- L12 Al3Lu, (001) in-plane biaxial strain of +1%: PBEsol density of states N(E) averaged over approximately E_F ± 0.2 eV 0.350 states/eV per atom, E(ε) − E(0) 1.824 meV/atom, mean in-plane stress (negative in compression) 1.749 GPa
- alpha-PbO2-type magnesium difluoride: revPBE+D3 Θ_D (elastic) 557.1 K [experimental value: MgF2 (tetragonal, P42/mnm): Debye temperature 535 K (single crystal)]
- tetragonal O9PbSn3Sr2 (P4/mmm), pressurized to 4 GPa: HSE06 theoretical energy band gap 2.90 eV
- monoclinic Sb3ScSe3Te3 (Cm), pressurized to 2 GPa: PBE (remark: doubtful) electron effective mass 0.30 m₀
- orthorhombic-I hafnium dioxide (Pbca), (001) in-plane biaxial strain of +1.6%: PBEsol maximum first-shell bond length around oxygen 2.218 Å, out-of-plane strain ε_⊥ for the (001) orientation -1.138 %
- tetragonal O6PbSnTi2 (P4/mmm), pressurized to 3 GPa: PBEsol ΔV/V_0 -1.499 %
- cubic CoFe (Pm-3m): PBEsol (remark: without LO-TO splitting) highest phonon wavenumber at q = 0 (without LO–TO splitting) 250 cm^-1
- triclinic C4CaZr (P-1), P-1 site ordering, fraction of unlike pairs = 50%: PET-OMat-S (machine-learned potential) ΔE_f -0.07 eV per atom
- Ta2VW3 (Cmmm): PBEsol mean atomic volume 15.8 Å3/atom
- monoclinic ordered Ga0.75Al0.25N (Pm), (001) in-plane biaxial strain of -1%: PBE0@PBE theoretical direct band gap 4.226 eV [experimental value: Ga0.75Al0.25N (alloy, P63mc): band gap 3.95 eV (film, 106 nm, 300 K, spectroscopic ellipsometry)]
- WMoS2Te2 (P-6m2), +2.25% shear strain between [11-20] and [0001]: MACE-MPA-0+D3(BJ) (machine-learned potential) wavenumber of the lowest-lying optical phonon at the Brillouin zone centre (negative if imaginary) 15.30 cm^-1
- trigonal BInP2 (P3m1): PBE+D3(BJ) density ρ 4.942 g/cc, ⟨d_NN⟩ 2.288 Å, unit-cell edge length a 3.277 Å, c-axis length 20.33 Å, average first-shell bond length around the In site 2.820 Å
- rhombohedral AlB4N5 (R3m): HSE06 theoretical energy band gap 4.23 eV
- orthorhombic indium(III) phosphate (Pnma), uniaxial strain ε = -1.2% along [010]: PBEsol mean atomic volume 12.4 Å3/atom [experimental value: unstrained InPO4 (Cmcm): volume 11.75 Å³/atom (diffraction)]
- Ga2AlP3 (Imm2): PET-OMAD-S (machine-learned potential) mean atomic volume 20.2 Å3/atom
- In2AsSb (P3m1), -1.5% uniaxial strain along [0001]: PBE unit-cell edge length a 4.526 Å, c-axis length 7.312 Å, density ρ 5.459 g/cc, ⟨d_NN⟩ 2.715 Å, shortest bond length from As to its first coordination sphere 2.663 Å, maximum first-shell bond length around arsenic 2.729 Å